Calculations on Ir2Bi2O7 pyrochlore (+0.8% uniaxial strain parallel to [111]) with PET-MAD-S 1.6 (machine-learned potential) yield a volume of 12.7 Å³/atom.

Calculations on rhombohedral Zn4Ir3 (R-3m) with OFR2 yield a volume of 14.7 Å³/atom.

Calculations on Os5Sn2Si (I4/mmm) with r²SCAN yield a volume of 15.4 Å³/atom.

Calculations on monoclinic C8H2F4S4 (C2/m) (pressurized to 4.5 GPa) with r2SCAN+D3(BJ) yield a volume of 13.3 Å³/atom.

With MACE-MPA-0 (machine-learned potential), we obtain for rhombohedral Ni2Te3 (R-3) a volume of 21.6 Å³/atom.

Calculations on rhombohedral P2O3 (R3m) with LDA (remark: doubtful: it relaxed to a cell whose proportions differ from the given one's by over 8%) yield a volume of 15.9 Å³/atom. Measurements on P2O3 (P21/m) find a volume of 16.60 Å³/atom (diffraction).

With vdW-DF3-opt2, we obtain for orthorhombic C5H5Br2N (Pca21) (pressurized to 1.5 GPa) a volume of 11.8 Å³/atom. Measurements on C5H5Br2N (Pca21) at ambient pressure find a volume of 13.59 Å³/atom (293 K, diffraction).

Calculations on trigonal Pd2LaBaP2 (P-3m1) (under biaxial strain of -1.2% in the (0001) plane) with r²SCAN yield a volume of 22.4 Å³/atom.

Calculations on cubic RuTlRb2F6 (Fm-3m) with r²SCAN yield a volume of 19.1 Å³/atom.

With PBEsol, we obtain for orthorhombic Sn8AuNi (C222) (under biaxial strain of -2% in the (001) plane) a volume of 22.8 Å³/atom.

Calculations on hexagonal CuCN2 (P63/mmc) with r²SCAN yield a volume of 10.1 Å³/atom. Measurements on CuCN2 (Cmcm) find a volume of 10.86 Å³/atom (diffraction).

With SevenNet-l3i5 (machine-learned potential), we obtain for tetragonal Ru2V2Ti2ZrHf (P-4m2) (remark: not the ground state) a volume of 16.5 Å³/atom.

With PBEsol, we obtain for cubic Mg4SiGeO8 (F-43m) (under biaxial strain of +0.75% in the (001) plane) a volume of 9.8 Å³/atom.

With LDA, we obtain for InGa3As3Sb (P3m1) a volume of 24.9 Å³/atom.

Calculations on cubic Cd2AgCe (Fm-3m) with SevenNet-0 (machine-learned potential) yield a volume of 23.7 Å³/atom.

With r²SCAN, we obtain for Cd4Hf3SnO12 (P-1) (+3% uniaxial strain along [001]) a volume of 12.5 Å³/atom.

With PET-OMAD-S+D3(BJ) (machine-learned potential), we obtain for rhombohedral Hg2Cd3Se4Te (R3m) a volume of 28.6 Å³/atom.

Calculations on orthorhombic Cu2Fe3Ni3 (Cmmm) with EAM (force field) yield a volume of 11.5 Å³/atom.

With PBEsol, we obtain for tetragonal Cu4Ge (P4/nbm) a volume of 13.2 Å³/atom.

With PET-MAD-S 1.6 (machine-learned potential), we obtain for monoclinic Zr5HfC3N3 (Cm) (under biaxial strain of -1.2% in the (001) plane) a volume of 12.3 Å³/atom.

Calculations on tetragonal Co4MnGe6 (I-42m) with r²SCAN yield a volume of 14.4 Å³/atom.

Calculations on monoclinic NbBiPb2O6 (C2/m) with PBEsol yield a volume of 14.8 Å³/atom.

With PBEsol, we obtain for tetragonal In2GaFe5 (P4/mmm) a volume of 13.6 Å³/atom.

With HSE06+D3, we obtain for HP1-SiS2 (-2.4% uniaxial strain parallel to [001]) a volume of 23.7 Å³/atom. In experiments on unstrained SiS2 (I-42d), the volume is 21.34 Å³/atom (diffraction).

Calculations on tetragonal Ag4Au (I4/mmm) with HSE06 yield a volume of 17.6 Å³/atom.

Calculations on hexagonal ordered Ta0.375Nb0.625N (P-6m2) (P-6m2 chemical order, 6% hetero-pairs) with MACE-MPA-0 (machine-learned potential) yield a volume of 10.9 Å³/atom.

With r2SCAN+D3(BJ), we obtain for monoclinic C4H7BrINS2 (Cc) a volume of 13.9 Å³/atom. In the lab, C4H7BrINS2 (Cc) shows a volume of 14.56 Å³/atom (293 K, diffraction).

With r²SCAN, we obtain for monoclinic NiHf2Si2 (C2/m) a volume of 15.5 Å³/atom.

Calculations on infinite-layer nickelate NiGdO2 (pressurized to 8 GPa) with PET-OMat-S (machine-learned potential) yield a volume of 11.6 Å³/atom.

With r²SCAN, we obtain for α-MnMoO4-type VCrO4 (pressurized to 4.5 GPa) a volume of 11.5 Å³/atom. Experimentally, VCrO4 (C2/m) at ambient pressure has a volume of 11.66 Å³/atom (293 K, diffraction).

With LDA, we obtain for trigonal W2Si (P-31m) a volume of 17.1 Å³/atom.

With LDA, we obtain for RbInAsH (P63mc) a volume of 24.7 Å³/atom.